Computed values

r2SCAN run on rhombohedral AlAuS2 in R-3m, #166 finished: lattice constant a = 3.537 Å, lattice constant c = 21.41 Å, density = 6.187 g/cm³, mean distance to the nearest neighbour = 2.325 Å, shortest distance from Al to its first shell of neighbours = 2.405 Å, longest distance from Al to its first shell of neighbours = 2.405 Å
GW (G₀W₀@PBEsol) run on orthorhombic CaGeLi2S2Se2 in Fmm2, #42 finished: calculated band gap = 3.04 eV
HSE06 run on Ga2AlP3 in P3m1 finished: calculated band gap = 2.27 eV
r2SCAN run on tetragonal BeSe in P42/mnm, #136, +1% strain applied along the [001] axis (remark: without LO-TO splitting) finished: highest zone-center phonon frequency = 560 cm⁻¹ [measured: BeSe (F-43m): highest zone-centre phonon 501 cm⁻¹ (film, Raman scattering)]
r2SCAN run on pyrite-type GeN2, at a pressure of 15 GPa finished: lowest optical phonon at the zone centre (negative if imaginary) = 237.3 cm⁻¹, mean electronic relative permittivity = 6.312, long-wavelength refractive index (mean over directions) = 2.512, birefringence (extraordinary less ordinary index) = 0.000
r2SCAN run on kesterite Cu2Se4SnZn, sheared by +3% between the [110] and [001] axes finished: energy relative to the unstrained cell = 2.430 meV/atom, shear stress = 1.120 GPa
r2SCAN run on triclinic MnMoTa8 in P-1, #2 finished: volume = 17.0 Å³ per atom
r2SCAN run on rhombohedral AlInN4Sc2 in R3m, #160, under biaxial strain of +2.25% in the (0001) plane finished: calculated band gap = 1.37 eV